Computed values

LiBaCl3 in Cmcm, no. 63 by DFT-r2SCAN (remark: without LO-TO splitting) → maximum zone-center phonon frequency (no LO-TO splitting) 341 1/cm
Ba2IrC2 in P-3m1, wavelength: 633, thickness: 10 by PBE, from the optical spectrum → ω_p,intra 3.40 eV
RbClO3 in R3m, no. 160 by DFT-r2SCAN → D_calc 3.24 g/cm3, energy above the lowest-energy combination of other phases 97 meV per atom, crystal binding energy relative to isolated atoms 2.92 eV/atom; vs experiment: density = 3.19 g/cm³ (298 K)
SrTiSiO5 in C2/c, no. 15 by DD-r²SCANH with spin-orbit coupling → lowest direct band-to-band transition energy minus band gap in DD-r2SCANH 0.09 eV
cubic antiperovskite Rb3OBr, start: r²SCAN by derived from G₀W₀@r²SCAN → calculated G0W0 bandgap mismatch relative to a target of 2.3 eV 0.07 eV
Pd4CuGaGe in P4/mmm, no. 123 by a learned potential, which relaxed it where DFT didn't → volume after relaxation with a machine-learning potential only 14.56 Å^3/atom, formation energy after relaxation with a machine-learned potential only -0.538 eV/atom, ML-predicted energy above hull at the ML-relaxed geometry 57 meV per atom
LuHfO3F in P2_1, no. 4 by DFT-r2SCAN → electronic dielectric constant 3.88, lowest optical phonon frequency at Γ 101 1/cm, maximum zone-center phonon frequency with LO-TO splitting 745 1/cm, mean polar phonon frequency 224 1/cm
ordered NaZnAs0.5P0.5 in P-6m2, no. 187 by DFT-PBEsol → total magnetic moment per atom 0.00 μB per atom
C15 LaPt2 in Fd-3m, no. 227 by DFT-r2SCAN → logarithmic average phonon frequency ω_log in r2SCAN 9.3 meV, electron–phonon coupling constant times mean square phonon energy in r2SCAN 26 meV²
CsAuSe4 in C2/m, no. 12 by r²SCAN+rVV10 (remark: without LO-TO splitting) → maximum zone-center phonon frequency (no LO-TO splitting) 279 1/cm
GeF4 in I-43m by DFT-HSE06 → calculated min. direct gap 8.37 eV
hexagonal BN by rev-vdW-DF2 → atomic volume 8.9 Å^3/atom; vs experiment: volume = 9.04 Å³/atom (diffraction)
KHoS2 in P6_3/mmc, no. 194, temperature: 300, carriers: holes, doping: 19 by DFT-r2SCAN → AMSET-calculated p-type mobility at room temperature along the axis with the second-highest mobility 20 cm²/(V s), relative contribution of polar optical phonons to hole scattering in the pure crystal at room temperature 94 %, hole mobility at p = 10¹⁹ cm⁻³ and 300 K (AMSET) 19 cm²/(V s), p-type conductivity at p = 10¹⁹ cm⁻³ and 300 K (AMSET) 30 S/cm, deformation potential E_def of the valence band 2.5 eV
PbBiAsTe in P4/mmm, no. 123 by r²SCAN+rVV10 → atomic volume 30.1 Å^3/atom
Zn3Ge2Te5 in R3m, no. 160 by r²SCAN+rVV10 → D_calc 5.84 g/cm3, energy above the lowest-energy combination of other phases 36 meV per atom, crystal binding energy relative to isolated atoms 2.88 eV/atom
NaCuO in Cmcm, no. 63 by DFT-HSE06 → calculated min. direct gap 2.59 eV
KInSiTe4 in I-4, no. 82 by DFT-r2SCAN → calculated E_gap 1.82 eV
Hf2WTc2Os in P4/mmm, no. 123 by DFT-r2SCAN → D_calc 15.63 g/cm3, energy above the lowest-energy combination of other phases 8 meV per atom, crystal binding energy relative to isolated atoms 7.39 eV/atom, electronic density of states at the Fermi level N(E_F) 0.22 per eV per atom
Zr2TiTc2 in I4/mmm, no. 139 by PBEsol with the coupling to phonons → γ 24.96 mJ/(mol K²)
LaBi2O4Cl in P4/mmm by DFT-r2SCAN → total magnetic moment per atom 0.00 μB per atom
Mg2BeAsN in P4/mmm, no. 123 by DFT-r2SCAN → formation enthalpy -0.68 eV/atom
TlBa2TeO6 in I4/m, no. 87 by r²SCAN, from the optical spectrum → ω_p,intra 2.85 eV
NaBaSb6 in Fm-3m, no. 225 by DFT-PBEsol → D_calc 6.66 g/cm3, electronic density of states at the Fermi level N(E_F) 0.60 per eV per atom
spinel Y2CdS4 by G₀W₀@r²SCAN → smallest direct quasiparticle gap from G0W0 on top of r2SCAN 2.70 eV, G₀W₀/r²SCAN gap difference E_g(direct) − E_g(fundamental) 0.00 eV